* YTa2NbO6 (Cmcm): HSE calculated band gap 2.05 eV
* LaAg8In4 (I4/mcm): r²SCAN shear modulus 13 GPa, Young's modulus 36 GPa
* c-BN: HSEsol volume 5.8 Å³ per atom [experiment: volume = 5.91 Å³/atom (diffraction)]
* Mo5Si2N4Te6S2 (P3), (0001) facet: r²SCAN surface energy 0.03 J/m²
* CsY4BiTe4 (R-3m): r²SCAN volume 33.7 Å³ per atom
* rhombohedral PbZrO3 (R3c): r²SCAN+rVV10 calculated band gap 3.43 eV
* BeGa2O4 (Pnma), start: r²SCAN, carriers: holes: G0W0@r²SCAN, with spin-orbit coupling where it matters, at 300 K density-of-states mass of the holes by G0W0 1.56 mₑ
* Ta3BC2 (Cmcm): r²SCAN density 14.25 g/cm³, energy above competing phases 2 meV/atom, cohesive energy 8.30 eV/atom, states at Fermi level 0.21 per eV per atom
* LiBeP (P4/nmm), temperature: 300: Boltzmann equation in PET-MAD, on a structure that the potential relaxed and DFT didn't mean lattice thermal conductivity at 300 K by the Boltzmann equation in a learned potential 7.08 W/(m K), lattice thermal conductivity in its best direction at 300 K by the Boltzmann equation in a learned potential 8.41 W/(m K), lattice thermal conductivity in its worst direction at 300 K by the Boltzmann equation in a learned potential 4.43 W/(m K), ratio of the best direction's lattice thermal conductivity to the worst's at 300 K by the Boltzmann equation in a learned potential 1.90, mean lattice thermal conductivity with one isotope of each element at 300 K by the Boltzmann equation in a learned potential 7.16 W/(m K), mean width of the phonons, as a share of their frequency, at 300 K by the Boltzmann equation in a learned potential 2.50 %
* FeSbO4 (Cmmm): r²SCAN+U, quasi-harmonic to first order mean linear thermal expansion at 300 K by r2SCAN+U 4.9 10⁻⁶/K, mean linear thermal expansion from 300 to 1000 K by r2SCAN+U 6.4 10⁻⁶/K, mean Grüneisen parameter at 300 K by r2SCAN+U 1.03, thermal pressure coefficient at 300 K by r2SCAN+U 2.80 MPa/K, thermal expansion along a at 300 K by r2SCAN+U 2.9 10⁻⁶/K, thermal expansion along b at 300 K by r2SCAN+U 7.6 10⁻⁶/K
* Cs2BaPbV2O8 (P21): HSE calculated least direct gap 5.28 eV, calculated band gap with spin-orbit coupling 4.92 eV
* SmPd5Cu4 (Cmmm): r²SCAN (remark: 4f moments left out) net magnetic moment 0.00 μB per atom
* Tl2SrSb4Si4O20 (P-31m): rev-vdW-DF2 calculated band gap 2.68 eV
* RbAlF4 (P4/mbm): r²SCAN density 3.81 g/cm³, cohesive energy 4.95 eV/atom
* BiCoTe (P213), (211) surface, no spin: r²SCAN+rVV10 (remark: may be polar) surface energy 1.05 J/m²
* MgGe3Te4 (R3m), temperature: 300: Boltzmann equation in r²SCAN+rVV10 mean lattice thermal conductivity at 300 K by the Boltzmann equation in r2SCAN 2.60 W/(m K), lattice thermal conductivity in its worst direction at 300 K by the Boltzmann equation in r2SCAN 2.30 W/(m K), ratio of the best direction's lattice thermal conductivity to the worst's at 300 K by the Boltzmann equation in r2SCAN 1.20, mean width of the phonons, as a share of their frequency, at 300 K by the Boltzmann equation in r2SCAN 2.41 %, share of the lattice thermal conductivity that is tunnelling between modes at 300 K by the Boltzmann equation in r2SCAN 6.62 %